According to PET-OMat-S (machine-learned potential), Hf2ZnNi3Al2 (P-4m2) has a wavenumber of the lowest-lying optical phonon at the Brillouin zone centre (negative if imaginary) of 45.91 cm-1. According to r²SCAN, B3PSb2 (P3m1) has a wavenumber of the lowest-lying optical phonon at the Brillouin zone centre (negative if imaginary) of 90.99 cm-1. At the PBEsol+DMFT level, the Ta-Rh compound TaRh (P4/nmm) shows a largest paramagnetic-state d-shell local moment at long times of 0.069 μ_B, a maximum equal-time d-shell moment of 1.244 μ_B and a quasiparticle mass enhancement 1/Z of 1.070. At the PBEsol level, ZrTiPbN2 (zirconium titanium lead nitride) (Cmcm) shows a volume of 17.3 A^3/atom. At the r²SCAN level, beta-silver aluminium oxide (+1.5% uniaxial deformation along [001]) shows a volume of 12.8 A^3/atom. As measured, unstrained AgAlO2 (Pna21) has a volume of 12.73 Å³/atom (diffraction). At the PET-OMat-S (machine-learned potential) level, CuOSSc (P4/nmm) shows a bulk modulus B of 97 GPa. According to r²SCAN, RbLiS (rubidium lithium sulfide) (F-43m) has a calculated lowest direct bandgap of 2.897 eV. At the MACE-MPA-0 (machine-learned potential) level, the Ba-Ir-Ni-Zn compound BaIrNiZn (R3m) shows a bulk modulus B of 70 GPa. At the MS2 level, KLaSe2 (potassium lanthanum selenide) (R-3m) shows an electron effective mass of 0.64 m_e. According to optB86b-vdW, RaPdBr6 (R-3m) has an E_form of -1.26 eV/atom. At the AM05 level, AgCuPS4 (I-4) shows a density of states N(E) averaged over approximately EF ± 0.2 eV of 0.648 states/eV per atom. According to PBEsol, the Sc-Cu-Ru compound Sc2CuRu (P4/mmm) has a polycrystalline longitudinal sound velocity of 5.576 km s⁻¹, a transverse elastic wave velocity in the polycrystal of 2.939 km s⁻¹ and a Debye temperature from elastic constants of 386.9 K. At the MS0 level, Na3AgO2 (sodium silver oxide) (Ibam) shows a volume of 14.4 A^3/atom. Measurements on Na3AgO2 (Ibam) find a volume of 14.68 Å³/atom (diffraction). According to r²SCAN, SrNi2Ge2 (Fmmm) has a volume of 17.8 A^3/atom. According to HSE06, dipotassium peroxide (P-6m2) has a ρ of 2.434 g/cm³, an average distance from each atom to its closest neighbor of 2.133 Å, an a-axis lattice constant of 4.257 Å, a length of lattice vector c of 4.790 Å and an avg. NN distance at the K site (6 neighbors) of 2.763 Å. Experiment gives KO (Cmce) a density of 2.4 g/cm³. At the PBEsol level, La4O4STe (Cmmm) shows a static k value of 40.3. At the PBEsol level, BaCa5O2Si2 (Imm2) shows an E_form of -1.45 eV/atom. According to PBEsol, Cs3Au2Cl (cesium gold chloride) (P4/mmm) has a highest Gamma-point phonon wavenumber of the calculated cell of 120.9 cm-1. At the LDA level, BaSrMg4In2Ga2 (Amm2) shows a density of states N(E) averaged over approximately EF ± 0.4 eV of 0.508 states/eV per atom and a mixing energy relative to BaMg2InGa and SrMg2InGa in the I4mm structure of 2.429 meV per atom. At the PBEsol level, Mg3Cd2ZnSe6 (magnesium cadmium zinc selenide) (P3m1) shows a bulk modulus B of 51 GPa. At the HSE06 level, Cd3ClI2P (Pm) shows a wavenumber of the lowest-lying optical phonon at the Brillouin zone centre (negative if imaginary) of 25.16 cm-1. According to r²SCAN, ScNbO4 (C2/c) has an avg. NN distance at the Sc site (8 neighbors) of 2.233 Å. According to r²SCAN, Rb2SeCl6 (Fm-3m) (remark: without LO-TO splitting) has a highest optical phonon frequency at Γ of 285 cm-1. At the HISS level, CdThF6 (cadmium thorium fluoride) (Fm-3m) (remark: without LO-TO splitting) shows a highest optical phonon frequency at Γ of 597 cm-1. According to r2SCAN+rVV10, Mo3SSe2Te3 (P3m1) has an E_form of -0.35 eV/atom. At the PBEsol level, MgCd4O5 (magnesium cadmium oxide) (I4/m) ((100) biaxial strain, ε∥ = +2%, ε⊥ = 0) shows a density of states N(E) averaged over approximately EF ± 0.2 eV of 0.144 states/eV per atom and an average of the two in-plane principal stresses (tension taken as positive) of 5.763 GPa. According to rVV10, GeSbScSe4 (R3m) (remark: without LO-TO splitting) has a highest optical phonon frequency at Γ of 256 cm-1. At the PET-OMAD-S (machine-learned potential) level, Mg3YZn4 (P4/mmm) shows an E_form of -0.20 eV/atom. At the MACE-MPA-0 (machine-learned potential) level, Ba2ZrTiS6 (barium zirconium titanium sulfide) (Fm-3m) shows a bulk modulus B of 63 GPa. According to HISS, Y2GaTe (R-3m) has a density of states N(E) averaged over approximately EF ± 0.2 eV of 0.322 states/eV per atom and an average electron speed at the Fermi level of 6.569 10⁵ m/s. At the LDA level, the La-Ni-Zn compound LaNiZn (P4/nmm) (remark: doubtful: it includes the strain energy of another functional's geometry) shows an E_form of -0.26 eV/atom. At the PET-OMat-S (machine-learned potential) level, CrCo2Al (Fm-3m) (+2% biaxial strain in the (001) plane, other dimensions held) shows a strain energy Es of 12.15 meV per atom and an average of the two in-plane principal stresses (tension taken as positive) of 8.102 GPa.